## HfSi4Zr3 [Pm, #6]
MACE-MPA-0 (machine-learned potential) results
volume: 17.4 Å³/atom

## NbSSe [P63mc, #186], 2D slab, 1 layer
LDA results
remark: doubtful: it includes the strain energy of another functional's geometry
formation energy: -1.00 eV/atom

## Ga2SSe, 2D slab
PBE results
remark: doubtful
electron affinity: 3.89 eV

## 2H-GeSi, In-on-Si substitution, 5.56% In
LDA results
calculated gap between filled and empty levels: 0.000 eV

## TaTiSi2 [Cmmm], (100) surface, 7.1 Å film
PBE results
surface energy: 1.95 J/m2

## titanium monosilicide(010) [Cmmm, #65], 4.1 Å film
PW91 results
remark: doubtful: it includes the strain energy of another functional's geometry
surface energy: 0.97 J/m2

## BaAg2SnS4 [I222], (010) surface, 7.1 Å film
PBEsol results
electron affinity: 4.02 eV

## S3SeVW [P3m1, #156]
LDA results
density of states within about 0.4 eV of the Fermi level: 0.384 states/eV per atom
spin polarisation near the Fermi level: -5.46 %
largest spin moment on one atom: 0.361 μB

## AgP2SbSe6 [C2, #5], 2D slab, 2 layers
LDA results
hole mass (harmonic mean over directions): 0.846 m_e

## Co2GeNi2Si7 [Fmm2, #42], Cu-on-Si substitution (site 1 of 5), 1 in 14
PBEsol results
remark: doubtful: it includes the strain energy of another functional's geometry
substitution energy: 1.22 eV

## NiFe, (110) film, about 9 Å thick ({100} on the underlying cubic axes)
PBE results
lattice constant a: 3.550 Å
lattice constant b: 3.582 Å
mean distance to the nearest neighbour: 2.489 Å
height between the outermost atoms: 7.151 Å

## Hf2Se6Zr [C2/m, #12], Te-on-Se substitution (next to 3 Hf), 1 in 36
PBE+D3(BJ) results
lattice constant a: 13.79 Å
lattice constant b: 3.731 Å
lattice constant c: 8.882 Å
mean distance from the doped site to its 3 nearest neighbours: 2.866 Å
change in volume per atom: 0.699 %

## tungsten monocarbide [Fm-3m, #225]
LDA results
volume: 10.2 Å³/atom
experimental value: WC (P-6m2): volume = 10.32 Å³/atom (diffraction)

## InY2(10-10) [P63/mmc, #194], 13.8 Å film
PBEsol results
surface energy: 1.19 J/m2

## C3GeSi4 [P-43m, #215], P-on-Si substitution, 6.25% P
PBE results
density of states within about 0.4 eV of the Fermi level: 0.055 states/eV per atom

## EuGdO2 [R3m, #160]
MACE-MPA-0 (machine-learned potential) results
formation energy: -2.94 eV/atom

## Ge2NiTi [Pmn21, #31]
PBE results
remark: doubtful: it includes the strain energy of another functional's geometry
formation energy: -0.27 eV/atom

## hafnium zirconate [P-4m2, #115], neutral Hf-site vacancy, 24-atom cell
PBE results
net spin moment of the cell: 4.001 μB
largest spin moment on one atom: 0.577 μB

## C11b tungsten silicide, neutral O interstitial, 27-atom cell, Si-rich
r²SCAN results
remark: doubtful: it includes the strain energy of another functional's geometry
formation energy: 1.77 eV

## CdSb2Sn(11-20) [R3m, #160], 7.1 Å film
PBE results
mean distance to the nearest neighbour: 2.828 Å
distance between the film's outermost nuclei: 5.422 Å
shortest distance between two atoms: 2.789 Å

## NiAs-type chromium monoantimonide(10-10), 13.7 Å film
LDA results
work function: 4.97 eV

## GeNiPtSi(010) [Pmc21, #26], 5.9 Å film
PBEsol results
surface energy: 2.04 J/m2

## Cs3Rb2Ca2As3 [Imm2]
PBE results
shear modulus (Hill average): 10.02 GPa
Young's modulus (Hill average): 25.20 GPa
highest zone-centre vibration of the computed cell: 176.2 cm⁻¹
energy of mixing from Rb5Ca2As3 and Cs5Ca2As3 in the I4/mmm structure: 5.527 meV/atom
Poisson's ratio (Hill average): 0.258
longitudinal speed of sound in a polycrystal: 2.882 km/s

## CaF4Zn(010) [Cmmm, #65], 14.1 Å film
vdW-DF-cx results
ionization energy: 8.01 eV